1. Ca2AsCl [R-3m]: r2SCAN+rVV10 V/N 26.1 Å^3/atom
2. boron subarsenide (B6As): r2SCAN+rVV10 V/N 9.2 Å^3/atom
3. TiVO4 [Pca21]: r2SCAN+U V/N 9.1 Å^3/atom
4. Be5Se4I2 [P-4m2]: r2SCAN+rVV10 V/N 20.7 Å^3/atom
5. UTh2Te6 [Immm]: DFT (PBE) V/N 32.6 Å^3/atom
6. AuCuRb2Br6 [C2/m]: HSEsol V/N 31.7 Å^3/atom
7. Si2H5O(OH) [P21]: r2SCAN+D4 V/N 11.3 Å^3/atom
8. lithium hexafluorophosphate (LiPF6) [P42/mcm]: r2SCAN meta-GGA V/N 10.4 Å^3/atom
9. europium(II) metaborate (EuB2O4) [Fdd2]: r2SCAN meta-GGA V/N 12.5 Å^3/atom [lab value: EuB2O4 (Pbcn): volume = 12.34 Å³/atom (diffraction)]
10. Fe2GeO5 [C2/c]: r2SCAN+U V/N 10.1 Å^3/atom
11. Fe3Na2O6 [C2/m]: r2SCAN+U V/N 11.5 Å^3/atom
12. Cs2AlF5 [P4/mmm]: DFT (PBEsol) V/N 20.5 Å^3/atom [lab value: Cs2AlF5 (Pmn21): volume = 19.29 Å³/atom (295 K, diffraction)]
13. Mn2O6Se [C2]: r2SCAN+U+rVV10 V/N 11.3 Å^3/atom
14. rubidium hydroxide (RbOH) [P31]: r2SCAN meta-GGA V/N 15.4 Å^3/atom
15. TaV3P4 [P-3m1]: r2SCAN meta-GGA V/N 13.9 Å^3/atom
16. Cr3Cu3S4I4 [R3m]: r2SCAN meta-GGA V/N 22.4 Å^3/atom
17. Ba4NI4F [Pnnm]: r2SCAN+rVV10 V/N 36.3 Å^3/atom
18. Pt4Sc4Si7 [I4/mmm]: r2SCAN meta-GGA V/N 16.1 Å^3/atom
19. Na3GaSiO5 [Pna21]: r2SCAN meta-GGA V/N 12.9 Å^3/atom
20. LiCo(SO4)2 [C2/m]: r2SCAN+U V/N 11.0 Å^3/atom
21. Tc3Ru [P63/mmc]: r2SCAN meta-GGA V/N 14.0 Å^3/atom
22. AlCo2Ge2 [P-3m1]: r2SCAN meta-GGA V/N 13.2 Å^3/atom
23. Hg3Nd [Pm-3m]: DFT (PBE) V/N 26.1 Å^3/atom
24. Pt5MnTi2Sc2 [Cmcm]: r2SCAN meta-GGA V/N 16.8 Å^3/atom
25. Co3Mo3As2P [P-62m]: DFT (PBE) V/N 13.0 Å^3/atom
26. barium metaborate (BaB2O4) [P212121]: r2SCAN meta-GGA V/N 12.2 Å^3/atom [lab value: BaB2O4 (R3c): volume = 13.75 Å³/atom (98 K, diffraction)]
27. AlKTe2 [P212121]: HSEsol V/N 35.0 Å^3/atom
28. V2MgLuO6 [P21]: r2SCAN+U V/N 10.3 Å^3/atom
29. KMgAs [P4/nmm]: DFT (PBE) V/N 27.4 Å^3/atom
30. NaSbSe2 [Cc]: r2SCAN+rVV10 V/N 27.2 Å^3/atom
31. Zn11Ni6La2 [R-3m]: r2SCAN meta-GGA V/N 14.8 Å^3/atom
32. SnCoTh [P-62m]: r2SCAN meta-GGA V/N 21.0 Å^3/atom